Computed values

Within r2SCAN, MoZnSr2O6 (space group I4/m) is found to have an ε∞ of 4.83, an ionic dielectric constant of 29.6, a refractive index (RI) of 2.20, a birefringence magnitude of 0.001, a sub-bandgap reflectance of 0.140 and an αel of 16.6 Å³ per formula unit.
Cu2Sr5O8 (space group I4/mmm) was studied in r2SCAN, where its ε∞ equals 4.58, its ionic dielectric constant equals 9.34, its refractive index (RI) equals 2.14, its birefringence magnitude equals 0.345, its sub-bandgap reflectance equals 0.132 and its αel equals 27.5 Å³ per formula unit.
Within r2SCAN+U and HSE06, NiZnMg30O32 (space group P4/mmm) is found to have an ε∞ of 3.06, an ionic dielectric constant of 6.96, a refractive index (RI) of 1.75, a birefringence magnitude of 0.000, a sub-bandgap reflectance of 0.074 and an αel of 57.8 Å³ per formula unit.
Within r2SCAN and PBEsol+U, Cu2MnHfS4 (space group I-42m) is found to have an ε∞ of 8.32, an ionic dielectric constant of 2.27, a refractive index (RI) of 2.88, a birefringence magnitude of 0.115, a sub-bandgap reflectance of 0.235 and an αel of 27.3 Å³ per formula unit.
CuInGeSe4 (space group I-4) was studied in r2SCAN and r2SCAN+rVV10, where its ε∞ equals 8.48, its ionic dielectric constant equals 2.59, its refractive index (RI) equals 2.91, its birefringence magnitude equals 0.051, its sub-bandgap reflectance equals 0.239 and its αel equals 30.0 Å³ per formula unit.
Sr4FeNbO8 (space group Cmmm) was studied in r2SCAN+U and HSE06, where its ε∞ equals 4.09, its ionic dielectric constant equals 24.4, its refractive index (RI) equals 2.02, its birefringence magnitude equals 0.003, its sub-bandgap reflectance equals 0.115 and its αel equals 24.0 Å³ per formula unit.
Within HSE06, SrK2P4O12 (space group I-4) is found to have an ε∞ of 2.30, a refractive index (RI) of 1.52, a birefringence magnitude of 0.019, a sub-bandgap reflectance of 0.042 and an αel of 20.3 Å³ per formula unit.
ZrMgBa2S5 (space group Cmc21) was studied in r2SCAN and r2SCAN+rVV10, where its ε∞ equals 5.62, its ionic dielectric constant equals 24.3, its refractive index (RI) equals 2.37, its birefringence magnitude equals 0.236, its sub-bandgap reflectance equals 0.165 and its αel equals 33.0 Å³ per formula unit.
MnNiMg6O8 (space group P4/mmm) was studied in r2SCAN+U and HSE06, where its ε∞ equals 3.44, its ionic dielectric constant equals 7.76, its refractive index (RI) equals 1.85, its birefringence magnitude equals 0.038, its sub-bandgap reflectance equals 0.089 and its αel equals 16.3 Å³ per formula unit.
Within HSE06, LiBO2 (space group I-42d) is found to have an ε∞ of 2.78, a refractive index (RI) of 1.67, a birefringence magnitude of 0.016, a sub-bandgap reflectance of 0.063 and an αel of 2.53 Å³ per formula unit.
Within HSE06, Ca4GdO(BO3)3 (GdCOB) (space group Cm) is found to have an ε∞ of 2.92, a refractive index (RI) of 1.71, a birefringence magnitude of 0.034, a sub-bandgap reflectance of 0.069 and an αel of 21.0 Å³ per formula unit. In experiments on Ca4GdO(BO3)3 (Cm), the size of the birefringence is 0.035 (single crystal, at 532 nm).
Within r2SCAN+U and HSE06, Zr3FeF15 (space group R-3c) is found to have an ε∞ of 2.62, an ionic dielectric constant of 8.36, a refractive index (RI) of 1.62, a birefringence magnitude of 0.001, a sub-bandgap reflectance of 0.056 and an αel of 19.1 Å³ per formula unit.
Within r2SCAN, AgPd(BF4)F2 (space group P1) is found to have an ε∞ of 2.93, an ionic dielectric constant of 2.56, a refractive index (RI) of 1.71, a birefringence magnitude of 0.246, a sub-bandgap reflectance of 0.069 and an αel of 11.7 Å³ per formula unit.
NbGaF6 (space group P312) was studied in r2SCAN (remark: has imaginary modes), where its ε∞ equals 2.54, its refractive index (RI) equals 1.59, its birefringence magnitude equals 0.068, its sub-bandgap reflectance equals 0.052, its αel equals 11.4 Å³ per formula unit and its highest LO frequency of the IR-active modes equals 697 cm-1.
Within HSE06, ZrCuBiS4 (space group Imma) is found to have an ε∞ of 9.38, a refractive index (RI) of 3.06, a birefringence magnitude of 0.095, a sub-bandgap reflectance of 0.258 and an αel of 27.5 Å³ per formula unit.
Ba2PdZrO6 (space group Fm-3m) was studied in r2SCAN, where its ε∞ equals 6.43, its ionic dielectric constant equals 17.7, its refractive index (RI) equals 2.54, its birefringence magnitude equals 0.000, its sub-bandgap reflectance equals 0.189 and its αel equals 21.1 Å³ per formula unit.
Within HSE06, Fe2Ca3Ge3O12 (space group Ia-3d) is found to have an ε∞ of 3.72, a refractive index (RI) of 1.93, a birefringence magnitude of 0.000, a sub-bandgap reflectance of 0.101 and an αel of 26.7 Å³ per formula unit. In the lab, it shows a refractive index of 1.962 (at 589 nm).
orthorhombic perovskite sodium zinc fluoride was studied in HSE06, where its ε∞ equals 2.11, its refractive index (RI) equals 1.45, its birefringence magnitude equals 0.002, its sub-bandgap reflectance equals 0.034 and its αel equals 3.72 Å³ per formula unit. In the lab, it shows a refractive index of 1.44 (powder, at 589 nm, grain immersion in white light).
Within HSE06, Na2PtF6 (space group P321) is found to have an ε∞ of 2.10, a refractive index (RI) of 1.45, a birefringence magnitude of 0.026, a sub-bandgap reflectance of 0.034 and an αel of 8.17 Å³ per formula unit. Measurements on Na2PtF6 (P321) find a refractive index of 1.448 (single crystal, least principal value).
CoMgF5 (space group C2/c) was studied in HSE06, where its ε∞ equals 2.32, its refractive index (RI) equals 1.52, its birefringence magnitude equals 0.071, its sub-bandgap reflectance equals 0.043 and its αel equals 6.10 Å³ per formula unit.
Na2Ni(SO4)2·4H2O (space group P21/c) was studied in r2SCAN+U and HSE06, where its ε∞ equals 2.30, its ionic dielectric constant equals 3.16, its refractive index (RI) equals 1.52, its birefringence magnitude equals 0.005, its sub-bandgap reflectance equals 0.042 and its αel equals 17.5 Å³ per formula unit. Experimentally, it has a refractive index of 1.52 (at 589 nm, middle principal value).
Within r2SCAN+U and HSE06, PtNi3Mg3O8 (space group R-3m) is found to have an ε∞ of 4.00, an ionic dielectric constant of 5.36, a refractive index (RI) of 2.00, a birefringence magnitude of 0.118, a sub-bandgap reflectance of 0.111 and an αel of 17.9 Å³ per formula unit.
Ti2ZnSrO6 (space group C2/c) was studied in HSE06, where its ε∞ equals 3.50, its refractive index (RI) equals 1.87, its birefringence magnitude equals 0.049, its sub-bandgap reflectance equals 0.092 and its αel equals 15.7 Å³ per formula unit.
Sn2Rb2O3 (space group R-3m) was studied in r2SCAN, where its ε∞ equals 4.44, its ionic dielectric constant equals 4.57, its refractive index (RI) equals 2.11, its birefringence magnitude equals 0.163, its sub-bandgap reflectance equals 0.127 and its αel equals 20.8 Å³ per formula unit.